Computed values

Crystal; Symmetry; System; Method; Remark; Result; measured
cubic Ca6N2SbAs; Fm-3m; (110) plane strained biaxially by -1.2%; DFT-PBE; -; volume per atom 22.0 Å³/atom; -
trigonal MgZn3O4; P3m1; (11-20) plane strained biaxially by -0.5%; MACE-MPA-0 (machine-learned potential); -; volume per atom 12.3 Å³/atom; -
tetragonal GeCuPF; P4/mmm; at the lattice parameters of SnCuPF; DFT-r2SCAN; -; "average DOS within approximately ±0.2 eV of the Fermi level 0.202 states/eV per atom; ⟨vF⟩ 10.28 10⁵ m/s; GH 30.13 GPa; Young's modulus (Voigt–Reuss–Hill average) 71.86 GPa; C11 59.87 GPa; C12 -6.72 GPa"; -
corundum-type rhodium(III) oxide; -; (10-10) plane strained biaxially by +1.5%; HSE06@PBE; -; computed electronic band gap 2.06 eV; unstrained Rh2O3 (I, R-3c): band gap = 1.4 eV
orthorhombic TiCrMn; Amm2; -; DFT-PBE; -; maximum local spin moment 0.000 μ_B; -
Hf2ZrTiO8; R3m; at 6 GPa; DFT-r2SCAN; -; volume per atom 10.2 Å³/atom; -
orthorhombic LaYTe6; Amm2; (001) plane strained biaxially by +1%; PBE+D3(BJ); -; volume per atom 30.5 Å³/atom; -
orthorhombic Ti3CN2; Immm; (010) plane strained biaxially by -1.2%; GFN1-xTB (tight binding); -; "elastic strain energy 3.511 meV/atom; mean biaxial stress (tension positive) -5.326 GPa"; -
monoclinic Ge2Si3; Cm; (010) plane strained biaxially by -3%, remaining dimensions unchanged; DFT-PBEsol; -; "average distance from each atom to its closest neighbor 2.322 Å; shortest center-to-vertex distance in the Si coordination polyhedron 2.295 Å; longest Si–X distance (X = first-shell neighbor) 2.365 Å"; -
cubic barium zirconate; Pm-3m; uniaxial strain ε = -2.4% along [110]; DFT-PBE; -; computed smallest direct gap 3.232 eV; unstrained BaZrO3 (cubic perovskite, Pm-3m): smallest direct gap = 4.89 eV (UV-visible transmittance)
trigonal Cu2CdSnO4; P-3m1; (10-10) plane strained biaxially by +1%; DFT-PBEsol; doubtful; "average DOS within approximately ±0.2 eV of the Fermi level 0.431 states/eV per atom; elastic strain energy 1.619 meV/atom"; -
HgZn3S2Se2; P3m1; -; DFT-PBEsol; -; computed electronic band gap 0.67 eV; -
tetragonal Ti2MoW3Al10; P4mm; -; rSCAN; doubtful: it includes the strain energy of another functional's geometry; formation energy -0.21 eV per atom; -
tetragonal CuZr2; -; -; DFT-r2SCAN; -; "average DOS within approximately ±0.2 eV of the Fermi level 0.550 states/eV per atom; ⟨vF⟩ 4.160 10⁵ m/s"; -
trigonal Cd2MgSe3; P3m1; uniaxial strain ε = +4.5% along [1-100]; DFT-PBEsol; -; mean strain normal to the load axis -1.592 %; -
hexagonal Li2Pt; P6/mmm; -; WC; -; "⟨vF⟩ 8.109 10⁵ m/s; GH 33.82 GPa; Young's modulus (Voigt–Reuss–Hill average) 88.23 GPa; C11 108.4 GPa; C12 37.74 GPa; C13 42.51 GPa"; -